| crystal | symmetry | system | method | remark | result | lab value |
|---|---|---|---|---|---|---|
| Pb4Cd2S3Se3 | C2/m | - | HISS+SOC | - | calculated smallest direct gap 1.111 eV; hole mass (harmonic mean over directions) 0.249 m_e | - |
| tetragonal Ta2NbMo3 | P4/mmm | - | TASK | - | density of states within about 0.2 eV of the Fermi level 0.616 states/eV per atom | - |
| monoclinic Ba2V2O7 | C2/m | (110) face, 18.5 Å film | r²SCAN+rVV10 | - | calculated band gap 3.68 eV | bulk Ba2V2O7 (P-1): band gap 3.09 eV (powder, UV-visible absorption edge) |
| FeBi2F8 | C2/m | (100) surface, 9.3 Å film | r²SCAN+rVV10 | - | electron affinity 2.68 eV | - |
| rock-salt TiC | Fm-3m | Cl_C defect, 1 in 27 | MS0 | doubtful: it includes the strain energy of another functional's geometry | substitution energy 0.85 eV | - |
| rhombohedral CoPt3Se8 | R-3m | Pd_Pt defect, 16.7% Pd | PBEsol+DMFT | - | largest lasting moment of a d shell in the paramagnet 0.112 μB; largest instantaneous moment of a d shell 1.329 μB | - |
| NiCr2TiO6 | R3 | Zr substituting for Ti, 1 in 4 | r²SCAN+rVV10 | - | substitution energy -0.34 eV | - |
| orthorhombic CdZn3SeS2Te | Imm2 | - | Stillinger-Weber (force field) | - | transverse speed of sound in a polycrystal 2.591 km/s; elastic Debye temperature 299.1 K | - |